DFT results

When Y2MnFe3Ge4 in No. 21 is calculated with PBEsol, the magnetic moment is 0.47 μB/atom.
We ran PBEsol on L10 iron palladium in No. 123 (magnetic ordering: 120° spiral) and found that its magnetic moment is 0.00 μB/atom. In the lab, FePd (alloy, Fm-3m) shows a saturation moment per atom of 1.685 μB (magnetic induction).